Formula	Symmetry	System	experimental value	Method	Remark	Result
barium iron niobate	#38	moments aligned ferromagnetically	-	PBE	-	unit cell dimension a 8.424 Å; lattice parameter b 5.708 Å; c-axis lattice parameter 5.712 Å; crystallographic density Dx 6.280 g/cc; mean nearest-neighbour (NN) spacing 2.142 Å
ZrTiN2	P4/mmm	-	-	PBEsol	-	unit cell dimension a 3.122 Å; c-axis lattice parameter 4.394 Å; crystallographic density Dx 6.477 g/cc; mean nearest-neighbour (NN) spacing 2.197 Å
Pb3HfTi2S9	#65	-	-	r²SCAN	-	unit cell dimension a 6.858 Å; lattice parameter b 21.00 Å; c-axis lattice parameter 4.811 Å; crystallographic density Dx 5.678 g/cc; mean nearest-neighbour (NN) spacing 2.488 Å
iron phosphorus trisulfide	#12	biaxially strained by -2.4% in the (001) plane	FePS3 (monoclinic C2/m layered): a = 5.947, b = 10.3, c = 6.722 Å (diffraction, on the paper's own axes); unstrained FePS3 (C2/m): density 3.1 g/cm³ (X-ray density, X-ray diffraction)	rev-vdW-DF2	not the ground state	unit cell dimension a 5.712 Å; lattice parameter b 10.05 Å; c-axis lattice parameter 6.580 Å; crystallographic density Dx 3.357 g/cc; mean nearest-neighbour (NN) spacing 2.103 Å; minimum first-shell coordination distance d_min of S 2.019 Å
cuprous oxide	#224	biaxially strained by -1.2% in the (111) plane	unstrained Cu2O (Pn-3m): a = 4.25 Å; unstrained Cu2O (cuprite, Pn-3m): density 5.9 g/cm³	PBE	-	unit cell dimension a 4.305 Å; crystallographic density Dx 5.960 g/cc; mean nearest-neighbour (NN) spacing 1.864 Å; minimum first-shell coordination distance d_min of Cu 1.863 Å; largest Cu–ligand distance in the first coordination shell 1.868 Å; strain along the (111) plane normal 2.121 %
Bi2AlRuO6	#146	-	-	PBE	-	unit cell dimension a 5.605 Å; c-axis lattice parameter 13.25 Å; crystallographic density Dx 8.870 g/cc; mean nearest-neighbour (NN) spacing 2.041 Å
Ge2SSe	Pmn21	-	-	rev-vdW-DF2	-	unit cell dimension a 3.787 Å; lattice parameter b 10.82 Å; c-axis lattice parameter 4.354 Å; crystallographic density Dx 4.772 g/cc; mean nearest-neighbour (NN) spacing 2.514 Å
PdNi3Ge2Si2	#6	-	-	PBE	-	unit cell dimension a 5.421 Å; lattice parameter b 3.436 Å; c-axis lattice parameter 5.886 Å; crystallographic density Dx 7.329 g/cc; mean nearest-neighbour (NN) spacing 2.354 Å; β (conventional cell) 90.47 degrees
Cu3GeO4	#8	at 3 GPa	-	rev-vdW-DF2	-	unit cell dimension a 5.082 Å; lattice parameter b 3.939 Å; c-axis lattice parameter 8.789 Å; crystallographic density Dx 6.391 g/cc; mean nearest-neighbour (NN) spacing 1.937 Å; minimum first-shell coordination distance d_min of Ge 1.943 Å
ordered Ba0.5Ca0.5TiO3	#6	at 4 GPa	-	PBEsol	-	unit cell dimension a 3.870 Å; lattice parameter b 5.517 Å; c-axis lattice parameter 5.547 Å; crystallographic density Dx 5.176 g/cc; mean nearest-neighbour (NN) spacing 2.030 Å; minimum first-shell coordination distance d_min of Ti 1.864 Å
ScGeSbTe4	F222	I-4m2 order	-	PBEsol	-	unit cell dimension a 8.362 Å; lattice parameter b 8.416 Å; c-axis lattice parameter 11.70 Å; crystallographic density Dx 6.047 g/cc; mean nearest-neighbour (NN) spacing 2.890 Å
Ti4C3N	#166	-	-	PBE	-	unit cell dimension a 3.052 Å; c-axis lattice parameter 29.86 Å; crystallographic density Dx 4.996 g/cc; mean nearest-neighbour (NN) spacing 2.140 Å; minimum first-shell coordination distance d_min of N 2.171 Å; largest N–ligand distance in the first coordination shell 2.171 Å
silica	#72	at 8 GPa	SiO2 (low-tridymite) at ambient pressure: density 2.26 g/cm³ (298 K)	PBE+D3(BJ)	-	unit cell dimension a 4.660 Å; lattice parameter b 5.767 Å; c-axis lattice parameter 4.687 Å; crystallographic density Dx 3.168 g/cc; mean nearest-neighbour (NN) spacing 1.663 Å; smallest separation between any silicon atom and another atom 1.663 Å
arsenic pentafluoride	#87	-	-	PBE+D3(BJ)	doubtful	unit cell dimension a 6.533 Å
CuGaW2O8	#3	biaxially strained by -3% in the (001) plane	-	PBEsol	-	unit cell dimension a 4.461 Å; lattice parameter b 5.466 Å; c-axis lattice parameter 5.053 Å; crystallographic density Dx 8.479 g/cc; mean nearest-neighbour (NN) spacing 1.870 Å; minimum first-shell coordination distance d_min of W 1.803 Å
A15 vanadium-gallium	#223	at 16 GPa	V3Ga (A15 (Cr3Si type), Pm-3n) at ambient pressure: density 6.6 g/cm³; V3Ga (Pm-3n) at ambient pressure: a = 4.818 Å	PBEsol	-	unit cell dimension a 4.608 Å; crystallographic density Dx 7.556 g/cc; mean nearest-neighbour (NN) spacing 2.372 Å; minimum first-shell coordination distance d_min of Ga 2.576 Å; largest Ga–ligand distance in the first coordination shell 2.576 Å; ΔV/V0 -7.126 %